In2GaAl2P5 (I-4m2) by HSE => calculated Eg 2.24 eV
Zn2SiO4 (I-42m) by LDA => calculated minimum vertical band gap 3.583 eV [lab value: Zn2SiO4 (willemite, R-3): band gap = 5.4 eV]
OsOI2 (Immm) by r2SCAN+D3(BJ) => atomic volume 24.7 Å3/atom
NbZnPt2 (P4/mmm) by r2SCAN+rVV10 => E_form -0.40 eV atom⁻¹
BaRuAs (P4/nmm), -2% biaxial strain in the (001) plane by PBEsol+DMFT => maximum dynamically screened moment of a d shell in the paramagnetic state 0.088 μB, largest instantaneous d-shell magnetic moment 1.452 μB, quasiparticle mass enhancement 1/Z 1.076
4H-SiC, under an applied pressure of 7.5 GPa by PET-OMAD-S (machine-learned potential) => atomic volume 10.0 Å3/atom [lab value: SiC (27-layer polytype, R3m) at ambient pressure: volume = 10.34 Å³/atom (diffraction)]
Cd2Mg2SeTe3 (R3m) by HSE => E_form -0.88 eV atom⁻¹
Mg2TeS (Cm) by r2SCAN+D4 (remark: doubtful: it includes the strain energy of another functional's geometry) => mixing energy relative to MgTe and MgS in the F-43m structure 34.44 meV/atom